Crystal	Symmetry	Case	Method	Remark	Result	observed
rhombohedral Al₄P₂AsSb	R3m, no. 160	S_{P} (site 1 of 2), 1 out of 8	r²SCAN	-	lattice parameter a 4.036 angstrom; lattice constant c 39.28 angstrom; mean dopant–neighbour distance over the 4 closest atoms 2.482 angstrom; per-atom volume change ΔV/V0 -0.334 %	-
cubic ordered GaAs₀.₂₅P₀.₇₅	P-43m, no. 215	-	LDA	-	arithmetic mean of the Voigt and Reuss shear moduli 53.71 GPa; Hill Young's modulus EH 133.3 GPa; excess enthalpy over a mechanical mixture of F-43m GaP and F-43m GaAs 6.723 meV per atom; Poisson's ratio νH in the Hill approximation 0.241; Vickers hardness (empirical model) 8.110 GPa; longitudinal sound velocity vl (polycrystalline) 5.869 km s⁻¹	-
HCu2PO5	Pnnm	-	r²SCAN	doubtful: it includes the strain energy of another functional's geometry	ΔEf -1.49 eV per atom	formation enthalpy = -1384 kJ/mol (powder, 298.15 K, acid-solution calorimetry in 5 N HCl)
rhombohedral CsLaS₂	R-3m, no. 166	Sb_{S}, 1 out of 14	LAK	-	total magnetic moment per cell 1 μ_B; maximum local spin moment 0.282 μ_B	-
rhombohedral PbCdTe₂	R-3m, no. 166	(11-20) slab, thickness t = 6.7 Å	GGA-PBE	-	γ_surf 0.33 J m⁻²	-
hexagonal MgMn₆Ge₆	P6/mmm, no. 191	-	r2SCAN+rVV10	doubtful: it includes the strain energy of another functional's geometry	ΔEf -0.17 eV per atom	-
rhombohedral Li₂TaSbO₆	R-3, no. 148	-	GGA-PBE	-	theoretical largest energy gap near the Fermi level 2.895 eV; theoretical energy separation between the highest filled and lowest empty states 2.895 eV	-
orthorhombic CaSn	Cmcm, no. 63	-	GGA-PBEsol	doubtful: it includes the strain energy of another functional's geometry	ΔEf -0.63 eV per atom	formation enthalpy = -38 kcal/mol (298 K)
tetragonal ordered PbS₀.₈Te₀.₂	I4/m, no. 87	(110) slab, thickness t = 20.1 Å	HSE06@PBE	-	IP 4.48 eV	-
hexagonal MnFe₃	P-6m2, no. 187	-	r²SCAN	-	density of states within about 0.4 eV of the Fermi energy 1.173 states/eV per atom	-
cubic AlN (aluminum nitride)	F-43m, no. 216	(110) slab, thickness t = 15.6 Å	PBE0@PBE	-	theoretical energy gap 4.72 eV	bulk AlN (zincblende, F-43m): band gap = 5.34 eV
GaN (gallium nitride)	-	(10-10) slab, thickness t = 5.5 Å	WC	-	EA 4.21 eV	electron affinity = 4.06 eV ((10-10) face, scanning tunnelling spectroscopy in vacuum)
tetragonal ordered Sn₀.₅Si₀.₅C	I-42d, no. 122	(110) slab, thickness t = 5.0 Å	rev-vdW-DF2	doubtful: it includes the strain energy of another functional's geometry	γ_surf 2.21 J m⁻²	-
ferroelectric LiTaO3	R3c	(11-20) surface, 7.7 Å film	GGA-PBEsol	-	theoretical energy gap 3.13 eV	bulk LiTaO3 (R3c): band gap = 4.7 eV
trigonal BeZn₅O₆	P31m, no. 157	-	mBJ	-	hole effective mass mh* harmonically averaged over directions 1.237 mₑ	-
Ga3Te2Se	-	neutral Ga vacancy (site 6 of 6) in a sheet, 36-atom cell	GGA-PBEsol	doubtful	total magnetic moment per cell 0.990 μ_B; maximum local spin moment 0.126 μ_B	-
trigonal GeSSe	P3m1, no. 156	nanosheet, 3-layer-thick film	HSE06+D3(BJ)	doubtful: the step to a band edge, which was taken from another method's bands, may not hold here	theoretical smallest direct gap 1.040 eV	-
AlGaI6O18	P3	-	r²SCAN	doubtful	ΔEf -0.80 eV per atom	-
monoclinic ordered In₀.₃₇₅Ga₀.₁₂₅Al₀.₅	Pm, no. 6	-	GGA-PBEsol	-	ΔEf 0.11 eV per atom	-
hexagonal yttrium oxide	P-3m1, no. 164	(0001) slab, thickness t = 5.9 Å	r²SCAN	doubtful: it includes the strain energy of another functional's geometry	γ_surf 0.91 J m⁻²	Y2O3 (cubic, Ia-3): mean surface energy = 1.66 J/m² (surface enthalpy)
trigonal ordered W₀.₅Mo₀.₅Se₂	P-3m1, no. 164	P_{Se} (site 2 of 4), 1 out of 24	PBE+D3(BJ)	doubtful	total magnetic moment per cell 0.030 μ_B; maximum local spin moment 0.005 μ_B	-
orthorhombic ordered Ge₀.₅Si₀.₅O₂	Cmmm, no. 65	(010) slab, thickness t = 12.3 Å	PBE0@PBE	-	theoretical energy gap 4.99 eV	-
orthorhombic TiMnGa₂	Pmmm, no. 47	-	MACE-MPA-0 (machine-learned potential)	-	lowest q = 0 optical phonon frequency ν_opt (minus sign if imaginary) 74.82 cm⁻¹	-
Mg2ZnO3	P-3m1	Ga substituting for Zn, 1 in 4	GGA-PBE	doubtful	total magnetic moment per cell 0.098 μ_B; maximum local spin moment 0.026 μ_B	-